Zr5Pt3 (P63/mcm): calculated and measured properties

Lattice constant c. Calculations give 5.371 Å with DFT-r2SCAN. In the lab it is 5.384 Å (hexagonal Mn5Si3-type, 300 K, powder XRD).

Band gap. Calculations give 0.00 eV with DFT-r2SCAN and 0.00 eV with DFT-PBE. Measurements give 0 eV (a metal, no gap).

Lattice constant a. Calculations give 8.273 Å with DFT-r2SCAN. In the lab it is 8.182 Å (hexagonal Mn5Si3-type, 300 K, powder XRD).